Simulation summary

formula & symmetry & method & remark & result & experiment \\
\hline
FeGeRhTi & F-43m & DFT-r2SCAN & - & imaginary dielectric function ε_2 (interband only) at 0.5 eV 40; imaginary dielectric function ε_2 (interband only) at 0.75 eV 34; imaginary dielectric function ε_2 (interband only) at 1 eV 26; imaginary dielectric function ε_2 (interband only) at 1.25 eV 21; imaginary dielectric function ε_2 (interband only) at 1.5 eV 19; imaginary dielectric function ε_2 (interband only) at 2 eV 19 & - \\
O6PtSr2Zn & C2/m & DFT-r2SCAN & - & principal component of the electric field gradient at the strontium site -2.97 ×10²¹ V/m²; EFG asymmetry (Sr) 0.63; Sr NQCC (absolute value) 21.9 MHz; highest-frequency Sr NQR line 3.53 MHz; principal component of the electric field gradient at the zinc site -0.72 ×10²¹ V/m²; EFG asymmetry (Zn) 0.85 & - \\
SbScZr2 & Cmcm & DFT-r2SCAN & - & σ_abs/V for a small spherical nanoparticle in water at λ = 400–700 nm 15 μm²/μm³; σ_abs/V for a small spherical nanoparticle in water at λ = 700–1350 nm 6.1 μm²/μm³ & - \\
Ag12In5Sr2 & R-3m & DFT-r2SCAN & - & principal component of the electric field gradient at the strontium site 1.68 ×10²¹ V/m²; EFG asymmetry (Sr) 0.00; Sr NQCC (absolute value) 12.4 MHz; highest-frequency Sr NQR line 2.06 MHz & - \\
In2Mg3Ni4 & P-3m1 & DFT-r2SCAN & - & closest Mg–Ni contact distance 2.59 angstrom; closest Ni–In contact distance 2.61 angstrom & - \\
As2Bi3La6Se & C2/m & r2SCAN+rVV10 & - & La 5d orbital occupancy per atom 2.0; La 4f orbital occupancy per atom 0.2; occupied La 4f band centre relative to E_F -1.78 eV; Bi 6s orbital occupancy per atom 1.6; occupied Bi 6s band centre relative to E_F -10.54 eV; Bi 6p orbital occupancy per atom 3.7 & - \\
LaPPt & P-6m2 & DFT-r2SCAN & - & imaginary dielectric function ε_2 (interband only) at 0.5 eV 18; imaginary dielectric function ε_2 (interband only) at 0.75 eV 12; imaginary dielectric function ε_2 (interband only) at 1 eV 5.6; imaginary dielectric function ε_2 (interband only) at 1.25 eV 7.1; imaginary dielectric function ε_2 (interband only) at 1.5 eV 20; imaginary dielectric function ε_2 (interband only) at 2 eV 13 & - \\
Ti3Fe8Si & R3m & DFT-r2SCAN & - & Ti 3d partial density of states at the Fermi level per eV per Ti atom 0.52; Fe 3d partial density of states at the Fermi level per eV per Fe atom 0.46; Si 3p partial density of states at the Fermi level per eV per Si atom 0.42 & - \\
Ba2S6SmU & P2_1/c & r2SCAN+rVV10 & - & enthalpy of formation -2.22 eV per atom & - \\
In2Pd8S & Immm & DFT-r2SCAN & - & S 3p orbital occupancy per atom 4.3; occupied S 3p band centre relative to E_F -5.88 eV & - \\
Li2ReCl6 & Pnnm & DFT-r2SCAN & - & net magnetization 0.00 Bohr magnetons per atom & - \\
Rh4Ti3Zn & R-3m & DFT-r2SCAN & - & ρ × λ (worst axis) 11.3 ×10⁻¹⁶ Ω m² & - \\
GeNb2O6 & R3 & r2SCAN shifted to the HSE06 gap & - & refractive index at 589 nm (E ⊥ c) 2.31; refractive index along the c axis at 589 nm 2.38 & - \\
As3Sr4 & Pbam & r2SCAN+rVV10 & - & cell volume per atom 30.3 A^3/atom & volume = 30.46 Å³/atom (diffraction) \\
BaBiCa2Na3Sb2 & Amm2 & r2SCAN+rVV10 & - & E(VB) − E(VB−1) 0.05 eV & - \\
ordered BaPd2In0.5Ga1.5 & P-4m2 & DFT-r2SCAN & metallic, and in good metals electrons carry most of the heat & Pugh ratio (K/G) 4.21; longitudinal sound velocity 3.53 km s⁻¹; shear wave velocity 1.50 km s⁻¹; v_m 1.70 km s⁻¹; Debye temp. 180 K; κ_min 0.46 W m-1 K-1 & - \\
C14H12IN3O6 & P-1 & r2SCAN+rVV10 & - & calculated band gap 0.84 eV & - \\
NbNi5Zn2 & I4/mmm & DFT-r2SCAN & - & imaginary dielectric function ε_2 (interband only) at 3 eV 18; imaginary dielectric function ε_2 (interband only) at 5 eV 6.9 & - \\
Al8LaY3 & P3m1 & DFT-r2SCAN & - & ρ × λ (worst axis) 20.0 ×10⁻¹⁶ Ω m² & - \\
La3YMn4Si4 & P4mm & DFT-r2SCAN & - & Mn 3d orbital occupancy per atom 5.6; occupied Mn 3d band centre relative to E_F -3.29 eV; Si 3p orbital occupancy per atom 3.3; occupied Si 3p band centre relative to E_F -2.66 eV & - \\
lanarkite-type O5Pb2Se & - & DFT-r2SCAN & - & O 2p orbital occupancy per atom 4.9; occupied O 2p band center relative to the valence band maximum -2.81 eV & - \\
beryllium diphosphide & P2_1/c & DFT-r2SCAN & - & elastic constant C46 4.4 GPa & - \\
Au2CuF8 & P2_1/c & r2SCAN shifted to the HSE06 gap & - & refractive index n for 589 nm light polarised normal to (001) 1.56; n_a(589 nm) 1.85; n_b(589 nm) 1.86 & - \\
MnO8Pa2Zn & C2 & DFT-r2SCAN & - & Pa 5f orbital occupancy per atom 1.4; occupied Pa 5f band center relative to the valence band maximum -2.05 eV; O 2p orbital occupancy per atom 4.7; occupied O 2p band center relative to the valence band maximum -2.50 eV & - \\
F6Fr2GdTl & Fm-3m & DFT-r2SCAN & - & Gd local moment 6.83 μB & - \\
O39Sr16Ti12 & P1 & r2SCAN+U & - & modulus of hydrostatic compression 147 GPa & - \\
Ag2LaMg4 & Cmmm & DFT-r2SCAN & - & elastic constant C44 31.6 GPa; elastic constant C55 28.1 GPa; elastic constant C66 30.4 GPa & - \\
Br6PuRbSn & P1 & r2SCAN+rVV10 & - & electron density-of-states effective mass 15 m_0; effective conduction band density of states (300 K) 1.4e+21 per cm³; separation between the lowest conduction band and the next one of the same spin 0.04 eV; energy separation to the opposite-spin conduction band minimum 1.47 eV; valence-band density-of-states effective mass 23 m_0; N_V (300 K) 2.7e+21 per cm³ & - \\
Ba2CoO6Rh & I4/mmm & r2SCAN+U & - & Co local moment 2.85 μB; Rh local moment 1.02 μB & - \\
cesium tungstate & Pnma & DFT-r2SCAN & - & Pugh ratio (K/G) 3.55; longitudinal sound velocity 2.39 km s⁻¹; shear wave velocity 1.08 km s⁻¹; v_m 1.22 km s⁻¹; Debye temp. 127 K; κ_min 0.31 W m-1 K-1 & - \\
ordered LiIn0.5Al0.5Te2 & I-4 & r2SCAN+rVV10 & - & Te 5p orbital occupancy per atom 4.6; occupied Te 5p band center relative to the valence band maximum -1.63 eV & - \\
BeRb2Se4Ti & Fddd & r2SCAN+rVV10 shifted to the HSE06 gap & - & refractive index n (λ → ∞) 2.17; optical permittivity ε_opt 4.70; refractive index at 589 nm 2.32; birefringence in the long-wavelength limit 0.199; birefringence at 589 nm 0.298; direct absorption edge (α = 1 μm⁻¹) 2.83 eV & - \\